CsTe2O6 [R-3m, #166]
functional: HSE06 hybrid DFT
calculated minimum vertical gap between the valence and conduction bands: 1.54 eV
experiment: band gap = 1.36 eV (powder, diffuse reflectance)